Simulation summary

Crystal & Space group & System & observed & Functional & Remark & Calculated bandgap [eV] \\
\hline
MgCd$_2$SSe$_2$(11$\bar{2}$0) surface & P3m1 & 3.9 Å thick & - & r²SCAN & - & 2.42 \\
Hf$_3$RhCo$_2$Al$_3$ & - & (10$\bar{1}$0)-oriented film, ≈12-Å-thick layer, indices in the ordered crystal's lattice basis & - & HISS & - & 0.00 \\
Ca2PdCuAl4 & Amm2 & - & - & HSE06 & - & 0.00 \\
CoSbS$_3$ & C2/m & - & - & HSE06 & - & 0.00 \\
Mo$_2$CoB$_2$ & - & (100)-oriented film, film thickness ~11 Å & - & LDA & - & 0.00 \\
MnRh$_6$Al$_5$(0 1 0) surface & Cmmm & 6.3 Å thick & - & HSE06 & - & 0.00 \\
Ti$_3$PN & Cmcm & - & - & r²SCAN & - & 0.00 \\
ScAgZn$_4$ & P6$_3$mc & - & - & PBEsol & - & 0.00 \\
InRhO3 & Pnma & (001) surface, 10.5 Å film & - & HSE03 & - & 1.77 \\
Pd$_2$AgSb & - & (110)-oriented film, around 9 Å in thickness, indices relative to the ordered structure's axes, outermost Ag exchanged for Au & - & HSE06 & - & 0.00 \\
CaSnS$_2$ & P4/mmm & - & - & r²SCAN & - & 0.00 \\
Na2PdH6 & Fm-3m & (111) surface, 16.7 Å film & - & PBEsol & - & 2.92 \\
KTi3O6 & P21/m & - & - & HSE12s & - & 0.00 \\
NbPt3S8 & P-3m1 & - & - & r2SCAN+D3(BJ) & - & 0.00 \\
alpha-AgVO$_3$(0 0 1) surface & - & 10.6 Å thick & - & HISS & - & 3.94 \\
CsGeBiBr$_6$(11$\bar{2}$0) surface & P312 & 3.6 Å thick & - & HSE12s & - & 3.24 \\
CaMgW2O8 & I-4 & - & - & HSE06 & - & 5.13 \\
CaLaCuGa & - & (110)-oriented film, approx. thickness 10 Å, Sr instead of the outermost Ca & - & HSE06 & - & 0.00 \\
KAgLa$_2$Cd$_2$F$_{12}$ & P$\bar{6}$ & - & - & HSE06 & - & 4.87 \\
MgSc2Au4In & - & (11-20) film, about 12 Å thick ({110} on the underlying cubic axes) & - & r²SCAN & - & 0.00 \\
TaRuCoZn(1 1 0) surface & F$\bar{4}$3m & 4.2 Å thick & - & HSE06 & - & 0.00 \\
TaCo$_4$Ga$_3$ & I4/mmm & - & - & HISS & - & 0.00 \\
Cs$_2$RuO$_2$Cl$_4$(1 0 0) surface & I4/mmm & 7.2 Å thick & - & HSE06 & - & 3.21 \\
UBi$_2$(1 0 0) surface & P4/nmm & 4.4 Å thick & bulk UBi2 (P4/nmm): band gap 0 eV (a metal, no gap) & r²SCAN & not the ground state & 0.00 \\